Simulation summary

Crystal	Space group	System	Functional	Remark	Result	measured
AgNO3	R3c, #161	uniaxial [0001] strain of -2%	LDA	-	calculated band gap 1.48 eV	-
Mn-Fe compound MnFe3	C2/m, #12	+2% biaxial strain in (001), no Poisson relaxation	PBE	doubtful	mean distance to the nearest neighbour 2.513 Å; shortest distance from Fe to its first shell of neighbours 2.511 Å; longest distance from Fe to its first shell of neighbours 2.573 Å	-
lithium zinc fluoride LiZnF3	Pnma, #62	-	r²SCAN	doubtful	hole mass (harmonic mean over directions) 2.157 m_e	-
yttrium manganese cobalt oxide Y2MnCoO6	P-6m2, #187	+2% (11-20) biaxial strain	PBE	not the ground state	net moment 0.57 μB per atom	-
SnSi4Ge5	Cm, #8	uniaxial [001] strain of +0.8%	PBE+rVV10L	doubtful: the gap is so narrow that the bands may be inverted	mean electron mass 0.24 electron masses	-
lithium gold tantalum oxide LiAuTa2O6	R3, #146	at the lattice parameters of LiAgTa2O6	PBE	doubtful	hole mass (harmonic mean over directions) 1.576 m_e	-
Mn-Os-Al compound MnOsAl4	P4/mmm, #123	-	PBE	-	calculated gap between filled and empty bands at the mesh's k-points, which can be wider than the band gap (0 if under 0.1 eV) 0.00 eV	-
TaWCo6	P-6m2	-0.75% biaxial strain in the (11-20) plane	PBEsol	-	lattice constant a 5.050 Å; lattice constant c 4.039 Å; density 13.29 g/cm³; mean distance to the nearest neighbour 2.446 Å; shortest distance from Co to its first shell of neighbours 2.396 Å; longest distance from Co to its first shell of neighbours 2.692 Å	-
trigonal SbI3	-	-	PBE+D3(BJ)	without LO-TO splitting	top optical phonon 164 cm⁻¹	highest zone-centre phonon = 177 cm⁻¹ (powder, Au mode, dispersed in Nujol, infrared absorption)
Pt-Fe-Al compound Pt4FeAl3	P3m1, #156	-	PBEsol	-	energy of formation -0.53 eV per atom	-
SmCe	P4/mmm	-	PET-OMat-S (machine-learned potential)	-	volume 31.7 Å³ per atom	-
tantalum niobium phosphide TaNbP2	P4/mmm, #123	-	PET-OMat-S (machine-learned potential)	-	energy of formation -0.50 eV per atom	-
c-BN	-	-2.4% (001) biaxial strain	GW (G0W0@PBE)	-	calculated smallest direct gap 11.00 eV	BN (hexagonal (layered), P63/mmc): smallest direct gap = 6.42 eV (film, 300 K, photocurrent excitation spectroscopy)
tantalum sulfide Ta2S5	Cmmm, #65	-	PBEsol	-	volume 23.9 Å³ per atom	-
Co-Ni-Ag compound Co2NiAg	P3m1, #156	uniaxial [0001] strain of +0.5%	PBEsol	-	net moment 0.96 μB per atom	-
Mn-Ru compound MnRu4	R-3m, #166	-	PBEsol	-	density of states within about 0.2 eV of the Fermi level 1.201 states/eV per atom	-
Cd-Zn compound CdZn9	Amm2, #38	+0.75% (001) biaxial strain	r²SCAN	-	lattice constant a 4.478 Å; lattice constant b 2.798 Å; lattice constant c 24.04 Å; density 7.727 g/cm³; mean distance to the nearest neighbour 2.705 Å; shortest distance from Zn to its first shell of neighbours 2.685 Å	-
MoN	P63/mmc	-	LDA	doubtful: it includes the strain energy of another functional's geometry	energy relative to the P63mc structure 6.03 meV/atom	-
bismuth ruthenium iron oxide Bi2RuFeO6	R3, #146	uniaxial [0001] strain of -1.6%	PBE	doubtful	net moment 0.39 μB per atom	-
Pb2HgS2Te	P3m1, #156	-	r²SCAN	-	shear modulus (Hill average) 7.62 GPa; Young's modulus (Hill average) 20.92 GPa; elastic constant C11 62.85 GPa; elastic constant C12 51.16 GPa; elastic constant C13 7.90 GPa; elastic constant C33 28.84 GPa	-
YCrO3	Pnma	-2% biaxial strain in the (100) plane	PBE	not the ground state	net moment 0.60 μB per atom	-
SnGe2SiO8	P3, #143	under 5 GPa pressure	PBEsol	-	mean electron mass 0.68 electron masses	-
Bi2RuTiO6	P4/mmm	-	PBEsol	-	energy of formation -1.51 eV per atom	-
HfZr2GeS8	Pmm2, #25	-	HSEsol	-	calculated band gap 0.82 eV	-
Rh5B4	P63/mmc	at 6 GPa	PET-OMat-S (machine-learned potential)	-	volume 10.7 Å³ per atom	Rh5B4 (P63/mmc) at ambient pressure: volume = 10.72 Å³/atom (diffraction)
potassium cobalt bismuth oxide KCo4BiO7	Cmc21, #36	-	PBE+U	-	largest spin moment on one atom 2.640 μB	-
AlN	F-43m	-	TPSS	-	bulk modulus 201 GPa	AlN (P63mc): bulk modulus = 201 GPa
lead selenide PbSe	-	two-dimensional structure, biaxial in-plane strain ε = +1.2%	PBE	-	calculated band gap 1.31 eV	-
Al2CS	R3m	-3% biaxial strain in the (0001) plane, other dimensions held	PBE	-	mean distance to the nearest neighbour 2.015 Å; shortest distance from C to its first shell of neighbours 1.899 Å; longest distance from C to its first shell of neighbours 1.972 Å	-
mercury zinc telluride HgZn5Te6	Pm, #6	-	PBEsol	-	calculated smallest direct gap 0.719 eV	-
MnFePt6	P4/mmm	+1.6% biaxial strain in the (100) plane, other dimensions held	SCAN	-	net moment 1.17 μB per atom	-
hafnium zirconium titanium silicide Hf2Zr3Ti3Si8	Pmm2, #25	under 3 GPa pressure	optB88-vdW	-	density of states within about 0.4 eV of the Fermi level 0.498 states/eV per atom	-